Simulation summary

Calculations on RbKAs<sub>2</sub>F<sub>12</sub> (P-1, triclinic) with AM05 yield a hole mass (harmonic mean over directions) of 5.385 m_e.
As measured, PbSnF4 (fluorite, Fm-3m) has a band gap of 3.5 eV (quenched to room temperature). Calculations on tetragonal lead tetrafluorostannate with r2SCAN+rVV10 yield a calculated smallest direct gap of 3.762 eV.
Calculations on LiNbO3-type ZnGeO3 (R3c) (-1% biaxial strain in the (0001) plane) with GGA-PBEsol yield a strain normal to the (0001) plane of 0.791 %.
Calculations on arsenic pentafluoride (AsF<sub>5</sub>) (I4/m, tetragonal) (+0.5% biaxial strain in the (001) plane) with rev-vdW-DF2 (remark: doubtful) yield a lattice constant a of 6.476 Å, a mean distance to the nearest neighbour of 1.775 Å and a shortest distance from F to its first shell of neighbours of 1.743 Å.
Calculations on CdZnS2 (P3m1) with GGA-PBE yield a calculated smallest direct gap of 1.356 eV.
Calculations on rhombohedral Sb (R-3m) (+1.5% biaxial strain in the (0001) plane) with WC (remark: doubtful) yield a density of states within about 0.2 eV of the Fermi level of 0.074 states/eV per atom.
With rev-vdW-DF2, we obtain for KSn2AsBr2 (P-6m2) a lowest optical phonon at the zone centre (negative if imaginary) of 46.58 cm⁻¹.
Calculations on alpha-stannous oxide (-1% biaxial strain in the (001) plane) with rVV10 (remark: without LO-TO splitting) yield a highest zone-center phonon of 446 cm⁻¹.
Calculations on marcasite-type ruthenium diantimonide with GGA-PBEsol (remark: without LO-TO splitting) yield a highest zone-center phonon of 249 cm⁻¹.
Calculations on SrCaSn<sub>2</sub>O<sub>6</sub> (P4/mmm, tetragonal) with PW91 yield a volume of 13.9 Å³ per atom.
With GGA-PBEsol, we obtain for ZrGeSb (P4/nmm, tetragonal) (+4.5% shear strain between [100] and [001]) a mean distance to the nearest neighbour of 2.793 Å, a shortest distance from Zr to its first shell of neighbours of 2.808 Å and a longest distance from Zr to its first shell of neighbours of 3.102 Å.
With r²SCAN, we obtain for InAlB2N4 (Pm) a calculated band gap of 1.29 eV.
Calculations on TiNbCN (R3m) (on the lattice of CrNbCN) with LDA yield a calculated band gap of 0.00 eV.
With PBE+U, we obtain for Ba2GdRu4Ge16 (I4/mmm) a formation energy of -0.24 eV per atom.
Calculations on InBPSb (R3m) with GW (G0W0@PBEsol) yield a calculated band gap of 0.99 eV.
Experiment gives SiSe2 (Ibam) a volume of 28.28 Å³/atom (diffraction). Calculations on silicon diselenide (SiSe<sub>2</sub>) (C2, monoclinic) with PBE+D3 yield a volume of 31.0 Å³ per atom.